Simulation summary

We ran DFT-PBEsol on S-site Bi in a sheet of GaS (site fraction 1/18) (remark: doubtful) and found that its work function is 5.48 eV. We ran MACE-MPA-0 (machine-learned potential) on a (11-20)-oriented surface of SnGeSeTe (R3m) (t_film = 14.9 Å) and found that its surface energy is 0.27 J/m². We ran DFT-r2SCAN on the (10-10) surface of TaN (P-62m) (10.6 Å film) and found that its density of states within about 0.2 eV of the Fermi level is 0.378 states/eV per atom. When the (11-20) surface of SiGe (P3m1) (7.9 Å film, hydrogen-capped) is calculated with rev-vdW-DF2, the electron affinity is 3.44 eV. We ran DFT-PBEsol on SbPbAsO6 (P312) and found that its calculated smallest direct gap is 2.551 eV. When a neutral O vacancy (4-fold site) in Ba2LaNbO6 (C2/m) (40-atom supercell) is calculated with HSE03 (remark: doubtful), the net spin moment of the cell is 0.500 μB and the largest spin moment on one atom is 0.054 μB. When a (11-20)-oriented surface of GaAl3O6 (R-3) (t_film = 9.8 Å) is calculated with DFT-HSE06, the calculated band gap is 5.22 eV. As measured, GaAl3O6 (alloy, R-3c) has a band gap of 7.88 eV (film, XPS energy-loss onset). When Si-site Bi in ZnSiN2 (P3m1) (+1.2% biaxial strain in the (0001) plane (indexed on the ordered cell), 1 in 9) is calculated with DFT-PBE, the substitution energy is 4.13 eV. When a (100) film of VO2 (about 11 Å thick) is calculated with DFT (LDA), the work function is 5.99 eV. When a (11-20)-oriented surface of Si3C (R3m) (t_film = 6.6 Å) is calculated with DFT-PBEsol, the surface energy is 1.13 J/m². We ran DFT-r2SCAN on a neutral Pd vacancy in PdAu3 (I4/mmm) (32-atom cell, Au-rich) (remark: doubtful: it includes the strain energy of another functional's geometry) and found that its formation energy is 0.29 eV. When the (100) surface of NaFeAs (P4/nmm) (9.7 Å film) is calculated with DFT-r2SCAN (remark: doubtful), the density of states within about 0.2 eV of the Fermi level is 0.763 states/eV per atom. When a free-standing 2D crystal of BiAlS3 (P3m1) (thickness 1 layer) is calculated with DFT (LDA) (remark: doubtful), the electron affinity is 3.78 eV. We ran DFT-PBEsol on a (11-20)-oriented surface of WTi3C4 (R-3m) (t_film = 4.6 Å) (remark: doubtful: it includes the strain energy of another functional's geometry) and found that its surface energy is 3.88 J/m². We ran PET-OMAD-S (machine-learned potential) on CsI3 (Pnma) and found that its formation energy is -1.01 eV per atom. As measured, it has a formation enthalpy of -361.9 kJ/mol (298.15 K, National Bureau of Standards evaluation of measurements). When Ti substituting for Zr in Hf3ZrN4 (Pm-3m) (1 in 4) is calculated with DFT-PBE (remark: doubtful), the substitution energy is 0.10 eV. When Hf-site Sn in B1 HfN (6.25% Sn substitution) is calculated with DFT-PBE, the density of states within about 0.4 eV of the Fermi level is 0.290 states/eV per atom. When SnPb2Se2Te (C2/m) is calculated with DFT-PBE, the calculated gap between filled and empty levels is 0.019 eV. We ran PET-OMAD-S (machine-learned potential) on Cs2AgBiBr6 double perovskite and found that its formation energy is -1.24 eV per atom. When a neutral Sn vacancy (next to 3 S and 3 Te) in Sn3STe2 (P-3m1) (24-atom supercell) is calculated with DFT-r2SCAN, the calculated widest gap near the Fermi level is 0.363 eV and the calculated gap between filled and empty levels is 0.000 eV. When a free-standing 2D crystal of Bi2PCl2I (Pmn21) (thickness 1 layer) is calculated with SevenNet-l3i5+D3(BJ) (machine-learned potential), the formation energy is -0.57 eV per atom. We ran PET-OMAD-S+D3(BJ) (machine-learned potential) on Bi3SbS6 (Cm) and found that its shear modulus (Hill average) is 22.17 GPa, its Young's modulus (Hill average) is 56.97 GPa, its highest zone-centre vibration of the computed cell is 299.0 cm⁻¹ and its Poisson's ratio (Hill average) is 0.285. We ran DFT-r2SCAN on a (100)-oriented surface of LaNiGa2 (Cmmm) (t_film = 6.4 Å) and found that its work function is 3.70 eV. We ran DFT-PBE on Ge-site Bi (site 3 of 3) in Ge3Si (C2/m) (8.33% Bi substitution) and found that its calculated gap between filled and empty levels is 0.000 eV.